Calculations on Ge6SiC5 in Cm (at 12 GPa) with LAK yield a density of states N(E) averaged over approximately E$_F$ ± 0.4 eV of 0.153 states/eV per atom.
With SCAN, we obtain for B2 FeCo a density of states N(E) averaged over approximately E$_F$ ± 0.2 eV of 0.371 states/eV per atom, a Fermi-surface average of v$_F$ of 6.313 10⁵ m/s, a degree of spin polarisation around E$_F$ of -30.45 % and a highest spin moment of any atom of 3.010 μ_B. In experiments on it, the ordered moment is 3.05 μB (ordered CsCl type, for Fe, approximate).
With PBE+D3, we obtain for alpha-cristobalite SiO$_2$ a cell volume per atom of 13.0 Å³ per atom. Experiment gives SiO2 (P41212) a volume of 14.27 Å³/atom (diffraction).
With HSE06, we obtain for Hg1 Se2 Zn1 in P6$_3$mc (P3m1 order with 50% unlike pairs) (remark: doubtful: it includes the strain energy of another functional's geometry) a ΔE relative to the P3m1 ordered structure (25% unlike pairs) of 0.782 meV per atom.